Task: estimate the B3LYP result for PbF2 (lead fluoride) (space group P2_12_12_1) (+2.25% [100]/[010] shear strain).
Answer: calculated electronic band gap 5.90 eV
As measured, unstrained PbF2 (Fm-3m) has a band gap of 5.84 eV (298 K, reflectance).

Task: estimate the CHGNet 0.3.0 (machine-learned potential) result for L10 NiMn (remark: without LO-TO splitting).
Answer: ω_max(Γ) 130 cm-1

Q: What does LDA (VWN) give for ScAlAs2 (space group P3m1)?
A: The calculated electronic band gap is 1.42 eV.

Task: estimate the AM05 result for Ru (ruthenium).
Answer: volume per atom 13.2 A^3/atom
Experimentally, Ru (P63/mmc) has a volume of 13.57 Å³/atom (diffraction).

Q: What does WC give for YScO3 (yttrium scandate) (space group R-3c)?
A: The calculated minimum direct band gap is 3.755 eV.

Q: What does r²SCAN+D3(BJ) give for SiO2 (space group I41/amd) (remark: doubtful: it includes the strain energy of another functional's geometry)?
A: The enthalpy of formation is -2.78 eV per atom.
In experiments on SiO2 (alpha, P3121), the formation enthalpy is -910.94 kJ/mol (298 K).

Task: estimate the DFT-LDA result for a freestanding sheet of SnS (tin monosulfide) (in-plane εxx = εyy = -1.5%).
Answer: calculated electronic band gap 1.09 eV

Task: estimate the PBE+D3(BJ) result for SnPtS4 (space group C2/m) (under biaxial strain of +1% in the (100) plane).
Answer: effective mass of electrons 0.40 mₑ

Task: estimate the revPBE result for ZnSiN2 (zinc silicon nitride) (space group R3m).
Answer: volume per atom 10.9 A^3/atom

Task: estimate the GGA-PBE result for Mn2PAs (space group Pmc2_1) (under biaxial strain of +1.5% in the (001) plane).
Answer: cell length a 3.354 Å, length of lattice vector b 6.049 Å, unit-cell parameter c 5.279 Å, ρ 6.691 g/cm3, mean distance to the closest neighbouring atom 2.309 Å and minimum first-shell distance around As 2.361 Å

Q: What does GGA-PBEsol give for InGaAl2N4 (space group P-42m) (+1% biaxial strain in the (001) plane)?
A: The static k value is 10.2.

Q: What does r²SCAN give for AuIn4 (space group Ccce) (+1.5% [001]/[010] shear strain)?
A: The density of states within about 0.2 eV of the Fermi energy is 0.375 states/eV per atom, the strain energy per atom is 0.007 meV atom⁻¹ and the shear stress is 0.083 GPa.